First-principles data

PBEsol gives orthorhombic NaLaZr$_2$O$_6$ in Amm2, No. 38 a computed minimum vertical band gap of 3.607 eV.
HSE06 gives Cd3S2Te in P3m1 (-3% biaxial strain in the (0001) plane, other dimensions held) a computed minimum vertical band gap of 0.516 eV.
GW (G0W0@PBE) gives 2H-Si$_{0.5}$Ge$_{0.5}$ a computed minimum vertical band gap of 1.056 eV.
PBEsol gives ZnSnN2 in R-3m a computed minimum vertical band gap of 0.774 eV.
PBE0@PBE gives monoclinic In$_2$GaAl$_3$N$_6$ in Cm, No. 8 (+0.8% strain applied along the [010] axis) a computed minimum vertical band gap of 3.228 eV.
PW91 predicts that trigonal ordered Mg$_{0.25}$Zn$_{0.75}$O in P3m1, No. 156 ((0001) biaxial strain, ε = +1%) has a computed minimum vertical band gap of 1.256 eV. In the lab, Mg0.25Zn0.75O (alloy, wurtzite, P63mc) shows a band gap of 3.8 eV (film, 300 K, optical absorption).
GLLB-SC predicts that monoclinic GaAl$_2$BAs$_4$ in Cm, No. 8 (+1.6% strain applied along the [100] axis) has a computed minimum vertical band gap of 0.617 eV.
BLYP gives AlYO3 in P3m1 (remark: doubtful: it relaxed to a cell whose proportions differ from the given one's by over 8%) a computed minimum vertical band gap of 2.820 eV.
TPSS predicts that Pb2ZrTiO6 in P4mm (+2.4% biaxial strain in the (001) plane) has a computed minimum vertical band gap of 1.915 eV.
PBE predicts that gamma-copper(I) iodide in F$\bar{4}$3m, No. 216 has a computed minimum vertical band gap of 1.284 eV. In the lab, it shows a band gap of 3.1 eV (γ, direct).
GW (G0W0@PBE) predicts that wurtzite aluminum arsenide has a computed minimum vertical band gap of 2.438 eV. Measurements on AlAs (F-43m) find a smallest direct gap of 3.02 eV (300 K).
HSE06 gives cubic ordered BaZr$_{0.5}$Ti$_{0.5}$O$_3$ in Fm$\bar{3}$m, No. 225 a computed minimum vertical band gap of 3.890 eV.
HSE06@PBE gives orthorhombic K$_2$PdAs$_2$ in Cmcm, No. 63 a computed minimum vertical band gap of 1.782 eV.
HSE06@PBE gives TlKAs2F12 in P-1 a computed minimum vertical band gap of 6.404 eV.
HSE06@PBE gives tetragonal ordered Ba$_{0.5}$Ca$_{0.5}$HfO$_3$ in I$\bar{4}$2m, No. 121 a computed minimum vertical band gap of 5.942 eV.
HSE03+SOC predicts that delafossite copper indium oxide has a computed minimum vertical band gap of 2.343 eV.